Computed values

## Hf2Ge in I4/mcm
r2SCAN meta-GGA results
computed band gap: 0.00 eV
experimental value: band gap = 0 eV (metallic, no gap)

## CsSiS3 in P-1
DFT-LDA results
remark: doubtful: it includes the strain energy of another functional's geometry
energy of formation: -1.13 eV/atom

## L12 Ni3Sn in Pm-3m, under biaxial strain of -1% in the (001) plane
PBEsol+SOC results
remark: doubtful: the average over energy may be far from the value at the Fermi level itself, and can even change the other way
density of states within about 0.2 eV of the Fermi level: 0.684 states/eV per atom

## Sr2Mn4SnSi3 in Amm2
HSEsol results
net moment: 1.49 μB/atom

## GaBNAs in Cmm2
HSE06+D3(BJ) results
computed smallest direct gap: 1.301 eV

## Mo4Ru6CoNi in Cm
r²SCAN+rVV10 results
density of states within about 0.4 eV of the Fermi level: 0.987 states/eV per atom

## CaSiF6 in R-3, uniaxial strain ε = +1% along [0001]
HSE06 hybrid DFT results
onset of strong absorption (10 per μm): 10.97 eV
reflectance at 589 nm: 1.702 %
refractive index at 589 nm: 1.300
extinction coefficient at 589 nm: 0.000
refractive index at 193 nm: 1.337
extinction coefficient at 193 nm: 0.000

## Sc2CrCo9 in P4/mmm
PET-OMat-S (machine-learned potential) results
shear modulus (Hill average): 58.40 GPa
Young's modulus (Hill average): 151.5 GPa
elastic constant C11: 171.4 GPa
elastic constant C12: 119.5 GPa
elastic constant C13: 98.41 GPa
elastic constant C33: 152.6 GPa